We ran HSE06 on the point defect V_Sb (q = 0) (site 1 of 4) in Al4Ga3P3Sb4 (Cm, #8) (supercell size: 42 atoms) and found that its computed widest DOS gap near the Fermi level EF is 0.616 eV and its computed gap between the highest occupied and lowest unoccupied levels is 0.000 eV.
We ran GGA-PBEsol on Mo10Nb3TiTa2 (Amm2, #38) and found that its K0 is 242 GPa.
We ran GGA-PBEsol on the (10-10) surface of TaNi3 (P63/mmc) (8.8 Å film) and found that its computed band gap is 0.0 eV.
We ran r2SCAN+SOC on the (100) surface of Au2Zn2In (P4/mbm) (11.7 Å film) and found that its surface energy is 0.8 J/m².
When a nanosheet of BaSeS (Cmcm, #63) (layer number N = 1) is calculated with HSE06+D3, the E_vac − E_CBM is 3.0 eV.
When CuFeCoSn2 (Pmma) is calculated with vdW-DF2, the mean atomic volume is 17 Å3/atom.
When InAgTe2 (Pna21, #33) is calculated with HSE06, the enthalpy of formation is -0.4 eV/atom. As measured, InAgTe2 (I-42d) has a formation enthalpy of -123 kJ/mol.
We ran GGA-PBEsol on Ni substituting for Cu (13-fold site) in TaCu3 (P4/mmm) (1 in 24) and found that its average DOS within approximately ±0.4 eV of the Fermi level is 0.596 states/eV per atom.
We ran HSE06+D3(BJ) on In3BiTe6 (P21/m, #11) (remark: doubtful: it includes the strain energy of another functional's geometry) and found that its enthalpy of formation is -0.3 eV/atom.
When Ru3VSi2 (P4/mmm, #123) is calculated with GGA-PBEsol, the ΘD (elastic) is 531.7 K.
When a neutral Li interstitial in Ag2CuInS4 (I-4) (32-atom cell, from the pure elements) is calculated with r²SCAN, the E_form is -2.2 eV.
We ran r2SCAN+D3(BJ) on the point defect O_i (q = 0) in BiRbF6 (R-3, #148) (supercell size: 24 atoms) and found that its computed gap between the highest occupied and lowest unoccupied levels is 2.259 eV.
When Al2In3N4As (Cm, #8) is calculated with GGA-PBEsol, the mean atomic volume is 16 Å3/atom.
We ran r²SCAN on the point defect Mg_Ir (q = 0) in InIr2Mg (P4/mmm, #123) (supercell size: 32 atoms) and found that its average DOS within approximately ±0.4 eV of the Fermi level is 0.277 states/eV per atom.
When the point defect S_O in PdRb2O2 (Immm, #71) (substitution level 1/14) is calculated with GGA-PBEsol, the ΔE_sub is 0.9 eV.
We ran HSE06 on the point defect Cr_S in GaS (R-3m, #166) (Cr doping level: 7.14%) (remark: doubtful) and found that its computed widest DOS gap near the Fermi level EF is 0.612 eV. In experiments on GaS (3-layer polytype, R-3m), the band gap is 2.55 eV (film, room-temperature photoluminescence).
When the point defect F_i (q = 0) in GaHgRbF6 (P312, #149) (supercell size: 27 atoms) is calculated with r²SCAN, the total spin magnetic moment of the cell is 1 Bohr magnetons and the highest spin moment of any atom is 0.304 Bohr magnetons.
When the point defect Al_Fe (q = 0) in Al3Fe2Ca (Cmcm, #63) (supercell size: 24 atoms, reference: pure elements) is calculated with r²SCAN, the E_form is -0.2 eV.
We ran HSE06 on the point defect V_Rh (q = 0) in ZnRh3La2 (R-3m, #166) (supercell size: 24 atoms, reference: pure elements) (remark: doubtful: it includes the strain energy of another functional's geometry) and found that its E_form is 2.1 eV.
We ran HSE06 on MgV4S8 (F-43m) and found that its computed widest DOS gap near the Fermi level EF is 1.622 eV, its computed gap between the highest occupied and lowest unoccupied levels is 1.622 eV and its highest spin moment of any atom is 1.562 Bohr magnetons.
When HCuOF (P21/c) is calculated with RS-DDH, the computed widest DOS gap near the Fermi level EF is 3.990 eV, the computed gap between the highest occupied and lowest unoccupied levels is 3.990 eV and the highest spin moment of any atom is 0.779 Bohr magnetons.
We ran GGA-PBEsol on TiNb2As (I-4) and found that its c33 is 315.9 GPa, its c44 is 68.91 GPa, its polycrystalline Poisson's ratio ν (Hill average) is 0.341, its longitudinal sound speed in the polycrystalline material is 5.859 km s⁻¹, its aggregate shear-wave velocity VS is 2.878 km s⁻¹ and its ΘD (elastic) is 377.3 K.
When a sheet of TaSe2 (Cmce) (2 layers) is calculated with r2SCAN+D3(BJ), the work function is 5.6 eV. Experiment gives TaSe2 (P63/mmc) a work function of 5.5 eV (film, 4 layers, in-situ ultraviolet photoemission).
When the point defect Ag_In (q = 0) (5-fold site) in Sn4In3AgBa2 (P-4m2, #115) (supercell size: 30 atoms, reference: pure elements) is calculated with optB88-vdW (remark: doubtful: it includes the strain energy of another functional's geometry), the E_form is -0.4 eV.
We ran MS1 on the point defect B_C (next to 3 Mo and 3 Ta) in Mo5Ta2C3N4 (P-6m2, #187) (B doping level: 11.1%) and found that its average DOS within approximately ±0.4 eV of the Fermi level is 0.422 states/eV per atom.
We ran HSE06 on the point defect Pt_Ni in Ni2Rh7 (P-31m, #162) (substitution level 1/6) and found that its ΔE_sub is 0.1 eV.
We ran HSE06 on Ti substituting for Cu in chalcopyrite CuAlSe2 (I-42d) (1 in 10) and found that its highest spin moment of any atom is 1.604 Bohr magnetons.
When the point defect Mg_Pd in L12 Cu3Pd (Pm-3m, #221) (substitution level 1/8) is calculated with r²SCAN (remark: doubtful), the average DOS within approximately ±0.4 eV of the Fermi level is 0.285 states/eV per atom.
We ran r2SCAN+rVV10 on the (100) facet of Al3V2 (P4/m, #83) (9.0 Å thick) and found that its average DOS within approximately ±0.2 eV of the Fermi level is 0.698 states/eV per atom.
When a neutral H vacancy in LaHCl2 (R3m) (28-atom cell) is calculated with rVV10, the total spin magnetic moment of the cell is 1 Bohr magnetons and the highest spin moment of any atom is 0.084 Bohr magnetons.
When the point defect V_O (q = 0) (site 8 of 8) in TiZrGe2O8 (Cm, #8) (supercell size: 36 atoms) is calculated with HSE06, the computed widest DOS gap near the Fermi level EF is 3.518 eV and the computed gap between the highest occupied and lowest unoccupied levels is 0.994 eV.
We ran HSE06 on CuMgP2O7 (C2/c) and found that its computed band gap is 3.7 eV.